DFT results

PET-OMAD-S (machine-learned potential) run on In2B4N3P3 in C222 finished: atomic volume = 11.8 Å³ per atom
WC run on YAl3O6 in R3 finished: atomic volume = 9.7 Å³ per atom
DFT (LDA) run on K2RbBiF6 in R3, +1% biaxial strain in the (11-20) plane finished: atomic volume = 19.6 Å³ per atom
DFT-PBEsol run on rock-salt HfN in Fm-3m, +1% biaxial strain in the (111) plane finished: atomic volume = 11.5 Å³ per atom; vs experimental value: unstrained HfN (Fm-3m): volume 11.53 Å³/atom (diffraction)